[r²SCAN] Ruddlesden-Popper strontium orthostannate (space group I4/mmm), +1% biaxial strain parallel to (001): atomic volume = 15.1 Å³/atom
[PBEsol] Sr2ZrHfO6 (space group Amm2): atomic volume = 14.0 Å³/atom
[SevenNet-0 (machine-learned potential)] Th2S3-type titanium(III) oxide, +2% biaxial strain parallel to (001): atomic volume = 9.3 Å³/atom; vs measured: unstrained Ti2O3 (R-3c): volume = 10.53 Å³/atom (diffraction)
[PET-OMat-S (machine-learned potential)] Y3Sc2AlN6 (space group P3m1): atomic volume = 12.6 Å³/atom
[PBE] NaYbSe2 (space group R-3m): atomic volume = 25.2 Å³/atom; vs measured: volume = 24.67 Å³/atom (298 K, diffraction)
[PBEsol] PbTi2SiO8 (space group P3m1), 4 GPa: atomic volume = 23.3 Å³/atom
[PBE] Cu2BiSb (space group P-6m2), -1% biaxial strain parallel to (0001): atomic volume = 20.6 Å³/atom
[PBEsol] Ag3Sb (space group Pmm2), +0.5% biaxial strain in the (001) plane: atomic volume = 18.9 Å³/atom; vs measured: unstrained Ag3Sb (Pmm2): volume = 18.93 Å³/atom (diffraction)
[SevenNet-l3i5 (machine-learned potential)] Co6HfZr2Si6 (space group C2/m), +2% biaxial strain in the (100) plane: atomic volume = 13.8 Å³/atom
[PBE] Ru6PdNiSi4 (space group Pm), -2.25% biaxial strain in the (001) plane: atomic volume = 12.9 Å³/atom
[PBE] LaYGa2O6 (space group P4/mmm), 6 GPa: atomic volume = 11.3 Å³/atom
[r²SCAN] CoNiGe4 (space group R-3m): atomic volume = 14.8 Å³/atom
[r²SCAN] tetragonal zirconium dioxide, 2.5 GPa: atomic volume = 11.2 Å³/atom; vs measured: ZrO2 (P42/nmc) at ambient pressure: volume = 11.16 Å³/atom (diffraction)
[PBEsol] ordered SnS0.5Se0.5 (space group Pmm2), -0.5% [010] uniaxial strain: atomic volume = 25.1 Å³/atom
[PBEsol] NiAl2 (space group P-3m1): atomic volume = 13.5 Å³/atom
[PBEsol] Rb2GeSe3 (space group C2/m), +1.5% biaxial strain parallel to (001): atomic volume = 34.6 Å³/atom; vs measured: unstrained Rb2GeSe3 (C2/m): volume = 33.99 Å³/atom (diffraction)
[r²SCAN] Ge3Si (space group P-4m2), +2% uniaxial strain along [001]: atomic volume = 22.4 Å³/atom
[revPBE] Ba2CdGeO5 (space group Pmm2): atomic volume = 17.9 Å³/atom
[MS2] wurtzite aluminum arsenide: atomic volume = 23.0 Å³/atom; vs measured: AlAs (F-43m): volume = 22.67 Å³/atom (diffraction)
[MACE-MPA-0 (machine-learned potential)] Mg2CdZn2Se5 (space group R3m): atomic volume = 26.4 Å³/atom
[PET-OMAD-S (machine-learned potential)] C15 CaNi2 (space group Fd-3m), +2.4% biaxial strain parallel to (001): atomic volume = 15.1 Å³/atom
[PBE+D3(BJ)] TaMo3Se8 (space group P-6m2), +1.6% biaxial strain in the (0001) plane: atomic volume = 20.7 Å³/atom
[PET-OMat-S (machine-learned potential)] RuCo2Ni2Si10 (space group R3m), -1.5% [1-100] uniaxial strain: atomic volume = 13.4 Å³/atom
[PBEsol] MoGeSi (space group I4mm): atomic volume = 14.1 Å³/atom